| Crystal | Functional | Remark | Result | measured |
|---|---|---|---|---|
| Cu host with Ge solute at T = 850 K | r²SCAN | - | grain boundary segregation free energy -0.377 eV; segregation energy at the most favorable site -0.565 eV; volume misfit of the solute atom 3.68 Å³ | - |
| Ag2SiS3 (001)/ruthenium monosilicide (100) junction | r2SCAN+rVV10 with HSE06 band edges | - | valence-band edge of Ag2SiS3 above that of RuSi -0.916 eV; conduction-band edge of Ag2SiS3 above that of RuSi 0.895 eV | - |
| yttrium oxyorthogermanate (20-1)/molybdenum diselenide (0001) stack | r2SCAN+rVV10 | - | work of separation 0.368 J m-2; shortest nearest-neighbour distance across the interface 2.70 angstrom; interfacial dipole 0.102 eV | - |
| cubic SrTiO3 | HSE | - | computed smallest direct gap 3.71 eV; computed Eg (with SOC) 3.32 eV | smallest direct gap = 3.75 eV (cubic perovskite), band gap = 3.2 eV (powder, photoelectrochemical photocurrent spectrum) |
| palladium (111)/copper antimony disulfide (001) stack | r2SCAN+rVV10 | this method failed a lab check: work of separation | work of separation 2.02 J m-2 | - |
| vanadium monoboride (010)/aluminum antimonide (110) stack | r2SCAN+rVV10 with HSE06 band edges | this method failed a lab check: a barrier's change between two metals on one substrate | Schottky barrier Φn 1.08 eV; Schottky barrier Φp 0.476 eV | - |
| zinc monoantimonide (100)/zinc indium selenide (001) stack | r2SCAN+rVV10 | - | work of separation 0.685 J m-2; shortest nearest-neighbour distance across the interface 2.41 angstrom; interfacial dipole -0.158 eV | - |
| iron electrode on zirconia | r2SCAN with HSE06 band edges | a learned potential made the glass; doubtful | Schottky barrier Φp 3.62 eV | - |